| crystal | space group | case | functional | remark | result | expt. |
|---|---|---|---|---|---|---|
| Zn2Cd3S2Te3 | Imm2 | - | Stillinger-Weber (force field) | - | bulk modulus B_0 56 GPa | - |
| ZnGa2S4 | C2/m | - | BEEF-vdW | - | formation energy per atom -0.7 eV/atom | - |
| rock-salt YN | Fm-3m | +3.6% [001]/[110] shear strain | DFT-HSE06 | - | lowest q = 0 optical phonon frequency ν_opt (minus sign if imaginary) 195.8 cm-1 | - |
| Ga4Se3S | P63mc | +2.4% biaxial strain parallel to (0001) | HSE06+D3(BJ) | without LO-TO splitting | maximum zone-center phonon frequency (no LO-TO splitting) 329 cm-1 | unstrained Ga4Se3S (alloy, P-6m2): highest zone-centre phonon = 324.9 cm⁻¹ (300 K, Raman scattering) |
| TaNb5S6 | P-31m | +3% biaxial strain in the (0001) plane | HISS | - | volume per atom 16 Å³/atom | - |
| Mg2Zr2Au2AgZn | P-4m2 | - | PET-MAD-S 1.6 (machine-learned potential) | - | bulk modulus B_0 94 GPa | - |
| Sr2CdPAs | P21/m | - | MACE-MPA-0 (machine-learned potential) | - | G_Hill 16.97 GPa; isotropic Young's modulus in the Voigt–Reuss–Hill (VRH) scheme 44.88 GPa; maximum zone-centre phonon frequency ω_max of the modelled cell 262.7 cm-1; Poisson's ratio ν_H in the Hill approximation 0.322; longitudinal sound velocity v_l (polycrystalline) 3.788 km s⁻¹; polycrystalline transverse sound velocity 1.940 km s⁻¹ | - |
| SrAl2S4 | Cccm | - | DFT (LDA) | - | theoretical band gap 3.8 eV | - |
| Ca3La4O9 | R32 | - | DFT-r2SCAN | - | density 4.848 g/cm³; average nearest-neighbor distance 2.285 Å; lattice constant a 6.049 Å; c-axis length 26.58 Å; average distance from the Ca site to its first coordination shell 2.483 Å | - |
| MgK2ZnH4F2 | I4/mmm | - | B3LYP | - | volume per atom 13 Å³/atom | - |
| SrMn2As2 | P-3m1 | - | HISS | not the ground state; doubtful: it relaxed to a cell whose proportions differ from the given one's by over 8% | net magnetic moment μ 2.0 μB/atom | - |
| TaVIr2 | I-4m2 | at the lattice parameters of TaCoIr2 | DFT-HSE06 | without LO-TO splitting | maximum zone-center phonon frequency (no LO-TO splitting) 317 cm-1 | - |